zincblende aluminum phosphide [F-43m]
functional: LDA
elastic tensor component C44: 61.36 GPa
Poisson's ratio (Voigt–Reuss–Hill average): 0.277
Vickers hardness H_V from an empirical formula: 7.096 GPa
polycrystalline longitudinal sound velocity: 7.986 km/s
isotropic aggregate V_S: 4.437 km/s
Debye temperature from elastic constants: 540.6 K
measured: Vickers hardness = 9.4 GPa (zincblende), Debye temperature = 687 K (300 K)

gray tin (tin), -2% [111] uniaxial strain
functional: PBE
remark: without LO-TO splitting
highest Γ-point phonon frequency: 181 cm^-1
measured: Sn (alpha-Sn, diamond structure, Fd-3m): highest zone-centre phonon = 197 cm⁻¹ (film, Raman spectroscopy)

B2 WMo
functional: PBEsol
intrinsic resistivity at 300 K: 6 μΩ·cm

ZrTaCN [P4/mmm]
functional: PBEsol
remark: without LO-TO splitting
highest Γ-point phonon frequency: 622 cm^-1

WC-type tantalum nitride, at a pressure of 6 GPa
functional: PBEsol
volume: 10 A^3/atom
measured: TaN (P-6m2) at ambient pressure: volume = 10.78 Å³/atom (diffraction)

BaPb2As2 [P-3m1], on the lattice of BaCd2As2
functional: PBEsol
mean nearest-neighbour (NN) spacing: 2.897 Å
average of the 4 shortest interatomic distances from the Pb site: 2.963 Å

tetragonal scandium aluminum nitride (ScAlN2) [P4/mmm], -1% [110] uniaxial strain
functional: PBEsol
average transverse strain: 0.242 %

WMoCAl [P3m1], on the lattice of WMoCSi
functional: r2SCAN
electronic DOS in a window of about ±0.2 eV centered on the Fermi energy: 0.466 states/eV per atom
mean magnitude of the group velocity on the Fermi surface: 3.899 10⁵ m/s
free-carrier plasma energy averaged over all directions: 4.215 eV
ħω_p,ab: 4.704 eV
free-carrier plasma energy in the c direction: 3.008 eV
⟨ρλ⟩ (orientational average): 12.07 10⁻¹⁶ Ω m²